Computed values

| crystal | symmetry | system | theory | volume [Å3/atom] | measured |
|---|---|---|---|---|---|
| Nb5WCo4 | P4/mmm | - | DFT-PBEsol | 14.3 | - |
| Ga4NAs3 | Cm | at 5 GPa | DFT-PBEsol | 18.4 | - |
| SnInPd3Ni3 | Pm | biaxially strained by -1% in the (010) plane | MACE-MPA-0 (machine-learned potential) | 14.7 | - |
| Re7Ta2 | P-3m1 | - | MACE-MPA-0 (machine-learned potential) | 15.5 | - |
| CsRbPtC2 | P3m1 | - | r²SCAN+rVV10 | 27.2 | - |
| Sb2InSn | P4/mmm | biaxially strained by -3% in the (001) plane | DFT-HSE06 | 26.8 | - |
| HgO | Pm-3m | - | optPBE-vdW | 14.0 | HgO (Imm2): volume 16.13 Å³/atom (diffraction) |
| SnU | R-3m | +1.6% [0001] uniaxial strain | DFT-PBEsol | 22.9 | - |